Calculated properties

Na2PdC2 in P-3m1
functional: r2SCAN meta-GGA
density: 3.29 g/cm³
energy above competing phases: 20 meV/atom
cohesive energy: 4.33 eV/atom

ThGeS4 in I41/a
functional: r2SCAN+rVV10
shear modulus: 35 GPa
Young's modulus: 92 GPa

MnGe2O6 (1 1 0) surface in Pbcn
functional: r2SCAN meta-GGA
surface energy: 1.46 J/m2

Ta7O13N3 in R3m
functional: HSE06 hybrid DFT
calculated least direct gap: 3.58 eV
calculated band gap with spin-orbit coupling: 3.55 eV
density: 4.16 g/cm³
energy above competing phases: 196 meV/atom

EuAg7Mn7InF48 in P1
functional: r2SCAN+U
density: 4.56 g/cm³

MgZnO2 in P4/mmm
functional: HSE06 hybrid DFT
calculated band gap: 3.49 eV
observed: Mg0.5Zn0.5O (alloy): band gap 4.5 eV (film)

Lu2ZnSe4 in Fd-3m
functional: r2SCAN meta-GGA
net magnetic moment: 0.00 μB/atom

LaTi3Bi4 in Fmmm
functional: r2SCAN+rVV10
density: 9.56 g/cm³
energy above competing phases: -38 meV/atom
cohesive energy: 4.21 eV/atom
states at Fermi level: 0.44 per eV per atom

Fe2TiSi in Fm-3m, compare: elements
functional: RPBE
volume in RPBE: 11.75 Å³ per atom
formation energy in RPBE: -0.629 eV per atom

Cd3TeI4 (0 0 1) surface in I-4m2
functional: r2SCAN+rVV10
surface energy: 0.10 J/m2

Gd3SiO5N in Cmc21
functional: PBEsol ΔSCF, scaled to measurement
estimated energy of Ce³⁺'s lowest 4f-5d absorption: 2.72 eV

Sr2MgH2O2 in I4/mmm
functional: HSE06 hybrid DFT
calculated least direct gap: 4.63 eV
calculated band gap with spin-orbit coupling: 4.32 eV
density: 3.76 g/cm³
energy above competing phases: 60 meV/atom

delta-FeAl3Si2 in Pbcn
functional: r2SCAN meta-GGA
volume: 14.2 Å³/atom

B4SbAs3 in Pmn21
functional: the study of doping limits (r2SCAN, against HSE06's band edges)
p-type doping limit above the valence-band top: -0.95 eV
n-type doping limit below the conduction-band bottom: 0.18 eV

MnMoN2 in Pbcm
functional: HSE06 hybrid DFT
calculated band gap: 1.24 eV

Ba3Ge2Si2Te in Cm
functional: r2SCAN+rVV10
net magnetic moment: 0.00 μB/atom

Al4BiSb3 (2 1 1) surface in I-42m
functional: r2SCAN+rVV10
surface energy: 0.78 J/m2

HfZrO4 in P-4m2
functional: HSE06 hybrid DFT
calculated least direct gap: 6.05 eV
density: 8.31 g/cm³
energy above competing phases: 42 meV/atom

Ba2B2O5 in P-1
functional: DFT (PBEsol)
bulk modulus: 51 GPa

NaSb(PO4)2 in C2/m
functional: r2SCAN meta-GGA
density: 3.61 g/cm³
energy above competing phases: 9 meV/atom
cohesive energy: 4.89 eV/atom

ZnSnF6 in R-3
functional: r2SCAN+rVV10
calculated band gap: 4.61 eV

Ba7Ca(O2)8 in I4/mmm
functional: HSE06 hybrid DFT
calculated band gap: 3.84 eV

AgTaO3 in R-3c
functional: r2SCAN meta-GGA
density: 9.23 g/cm³
energy above competing phases: -1 meV/atom
cohesive energy: 6.10 eV/atom
observed: AgTaO3 (perovskite type): density 9.244 g/cm³ (X-ray cell volume)

KInSe2 in I4/mcm, start: r²SCAN
functional: G0W0@r2SCAN
least direct gap by G0W0 from r2SCAN: 3.24 eV
excess of the least direct gap over the band gap by G0W0 from r2SCAN: 0.05 eV
observed: KInSe2 (C2/c): optical gap 2.71 eV (at an unstated temperature, from a Tauc plot of absorption, on a film)

Li2Hg3Cd6GeTe4Se8 in P222
functional: r2SCAN+rVV10
density: 5.95 g/cm³
energy above competing phases: 48 meV/atom
cohesive energy: 2.60 eV/atom

Lu2Co(SeO4)2(TeO3)2 in P-1
functional: r2SCAN+U
bulk modulus: 45 GPa

Cd14TiTe16 in P-42m
functional: r2SCAN meta-GGA
bulk modulus: 34 GPa

Fe3GeSi3 in Pmma
functional: r2SCAN meta-GGA
formation energy: -0.15 eV/atom

Ti2TaNbC4 in R-3m
functional: r2SCAN meta-GGA
volume: 10.7 Å³/atom

Mn3In3TiSbO12 in R3
functional: r2SCAN+U
density: 6.10 g/cm³
energy above competing phases: 36 meV/atom

Fe5CoGa2 in Pbam
functional: r2SCAN meta-GGA
largest atomic moment: 2.72 μB
magnetisation: 1.72 T
size of the spin polarisation at Fermi level: 1 %
lead of parallel spins over the best other order: 135 meV per magnetic atom

Ag2BiO4 in P2/m
functional: r2SCAN meta-GGA
net magnetic moment: 0.00 μB/atom